First-principles data

* hexagonal TaAs (tantalum monoarsenide) (P6₃/mmc, #194): PET-OMAD-S (machine-learned potential) V/N 17.1 Å3/atom
* trigonal Au₃AgIn (P3m1, #156): PET-OMat-S (machine-learned potential) V/N 21.0 Å3/atom
* orthorhombic Cu₃TaSe₂S₂ (Cmm2, #35): DFT (PBE) V/N 22.5 Å3/atom
* Ag (elemental silver): DFT (PBE) V/N 17.8 Å3/atom [measured: volume 16.87 Å³/atom (diffraction)]
* orthorhombic Si₂GeO₆ (C222, #21): SevenNet-l3i5+D3(BJ) (machine-learned potential) V/N 14.7 Å3/atom
* AuCuAl4 (Cmme): PET-OMat-S (machine-learned potential) V/N 16.4 Å3/atom
* ZrTa6 (R-3): EAM (force field) V/N 18.6 Å3/atom
* anatase-type ZrO2 (I41/amd): DFT (PBE) V/N 14.6 Å3/atom [measured: ZrO2 (P21/c): volume 11.88 Å³/atom (diffraction)]
* monoclinic ordered Sn₀.₂₅Ge₀.₇₅Te (Cm, #8): PET-OMat-S (machine-learned potential) V/N 29.7 Å3/atom
* hexagonal Li₅Mg (P6̄m2, #187): DFT (PBEsol) V/N 20.6 Å3/atom
* rhombohedral GaFe₃O₆ (R3, #146): DFT (PBEsol) V/N 9.2 Å3/atom
* monoclinic Mo₃ReS₅TeSe₂ (Pm, #6): rev-vdW-DF2 V/N 19.3 Å3/atom
* Pd (palladium): DFT (PBE) V/N 15.3 Å3/atom [measured: volume 14.75 Å³/atom (diffraction)]
* rhombohedral CoFe (R3̄m, #166): DFT (PBEsol) V/N 10.9 Å3/atom [measured: CoFe (Pm-3m): volume 11.66 Å³/atom (diffraction)]
* orthorhombic W₂MoGe₂Si₄ (Imm2, #44): PET-OMAD-S (machine-learned potential) V/N 13.8 Å3/atom
* monoclinic ScTaS₆ (Pm, #6): DFT-LDA V/N 18.2 Å3/atom
* Al4AsP3 (P-43m): LAK V/N 21.4 Å3/atom
* hexagonal BiPd (P6₃/mmc, #194): PET-MAD-S 1.6 (machine-learned potential) V/N 22.6 Å3/atom [measured: volume 22.04 Å³/atom (diffraction)]
* orthorhombic Pb₄HfNbTi₂O₁₂ (Amm2, #38): DFT (PBEsol) V/N 13.1 Å3/atom
* hexagonal close-packed zinc metal: PET-MAD-S 1.6 (machine-learned potential) (remark: doubtful: it relaxed to a cell whose proportions differ from the given one's by over 8%) V/N 15.1 Å3/atom [measured: volume 15.21 Å³/atom (diffraction)]
* monoclinic PtNiGe₂ (P2₁/m, #11): DFT (PBEsol) V/N 14.7 Å3/atom
* orthorhombic CoPtB (Fmmm, #69): PET-OMat-S (machine-learned potential) (remark: doubtful: it relaxed to a cell whose proportions differ from the given one's by over 8%) V/N 10.9 Å3/atom
* Ba2CaPbNb4O12 (I4/mmm): SevenNet-0 (machine-learned potential) V/N 13.9 Å3/atom
* CuPt-ordered Ga₀.₅Al₀.₅As: DFT (PBEsol) V/N 22.8 Å3/atom
* Ba2TiRuO6 (P4/mmm): DFT (PBE) V/N 13.1 Å3/atom
* hexagonal TaSe₂ (tantalum(IV) selenide) (P6₃/mmc, #194): DFT-LDA V/N 20.9 Å3/atom [measured: volume 21.58 Å³/atom (diffraction)]
* tetragonal GaSb (gallium(III) antimonide) (I4̄m2, #119): DFT (PBEsol) V/N 22.7 Å3/atom
* orthorhombic ordered ZnSe₀.₅S₀.₅ (Pmn2₁, #31): Stillinger-Weber (force field) V/N 21.4 Å3/atom
* monoclinic HfSiO₄ (hafnium orthosilicate) (P2₁, #4): MACE-MPA-0 (machine-learned potential) V/N 20.5 Å3/atom [measured: HfSiO4 (I41/amd): volume 10.73 Å³/atom (diffraction)]
* monoclinic In₂ScGaZn₂O₈ (Pm, #6): SevenNet-l3i5 (machine-learned potential) V/N 12.6 Å3/atom
* tetragonal lanthanum carbide (I4/mmm, #139): DFT (PBEsol) V/N 16.5 Å3/atom [measured: volume 16.95 Å³/atom (diffraction)]
* GeSb2SeTe3 (R3m): DFT-LDA V/N 28.6 Å3/atom